| formula | space group | system | theory | remark | result | experimental value |
|---|---|---|---|---|---|---|
| ordered Na0.5Li0.5TaO2 | P-3m1, trigonal | Na_Li (q = 0) center, referenced to the elemental phases, 32 atoms per supercell, biaxial ε∥ = -0.8% in (0001) | DFT (PBE) | - | defect formation energy 1.12 eV | - |
| baddeleyite-type TiO2 | P21/c | (001) surface, 9.9 Å film | DFT (PBE) | doubtful: it includes the strain energy of another functional's geometry | surface energy 0.58 J/m² | TiO2 (rutile, P42/mnm): mean surface energy 2.2 J/m² (surface enthalpy) |
| TiTa3NbC5 | Imm2 | (010) surface, 4.4 Å film | DFT-LDA | - | work function 3.60 eV | - |
| VNbTa2Ti4Si8 | Cmmm, orthorhombic | - | DFT (PBE) | - | mean distance from Nb to its 12 nearest neighbours 2.813 Å | - |
| ordered Mg0.5Cd0.5Co2O4 | F-43m, cubic | - | TASK | - | mean electron mass 0.99 electron masses | - |
| SnSi5C6 | P3m1 | B substituting for C (site 1 of 6), 1 in 18 | SevenNet-l3i5 (machine-learned potential) | - | substitution energy 1.38 eV | - |
| hexagonal MnCoGe | P63/mmc | (11-20) surface, 4.1 Å film | DFT (PBEsol) | - | net moment 1.43 μB per atom | - |
| B2 ZnCu | - | - | RPBE | - | density of states within about 0.4 eV of the Fermi level 0.256 states/eV per atom | - |
| ordered Na0.75Li0.25Cl | Pm-3m, cubic | - | PET-MAD-S 1.6+D3(BJ) (machine-learned potential) | doubtful: the cell and its end members may not have kept one structure | energy of mixing from NaCl and LiCl in the Fm-3m structure 23.35 meV/atom | - |
| cubic rubidium magnesium fluoride | - | V_Mg (q = 0) center, supercell of 40 atoms | r2SCAN+rVV10 | - | net spin moment of the cell 2 μB; largest spin moment on one atom 0.217 μB | - |
| ZnGdSi (11-20) surface | P-6m2, hexagonal | 10.2 Å slab | PET-OMat-S (machine-learned potential) | - | surface energy 1.32 J/m² | - |
| SnPtS4 | - | sheet | HSE06 hybrid DFT | - | calculated band gap 2.16 eV | - |
| YNbO4 (yttrium niobate) | P2/c, monoclinic | (0 0 1) surface, 10.5 Å slab | PBE0@PBE | - | ionization potential 8.78 eV | - |
| CdCl2-type cobalt chloride | - | two-dimensional (2D) nanosheet, 3L | rev-vdW-DF2 | doubtful: the run may have ended in a false, metastable or unconverged electronic or spin state | ionization potential 6.39 eV | - |
| Mg2PCl | P-6m2, hexagonal | S_Cl center, sublattice concentration 1/8 | DFT (PBEsol) | - | lattice constant a 4.459 Å; lattice constant c 5.212 Å; mean distance from the doped site to its 5 nearest neighbours 2.475 Å; change in volume per atom -0.012 % | - |
| rock-salt tantalum carbide (0 0 1) surface | - | 13.3 Å slab | DFT (PBEsol) | - | work function 3.70 eV | work function 4.3 eV ((001) face, experiment quoted from Aizawa) |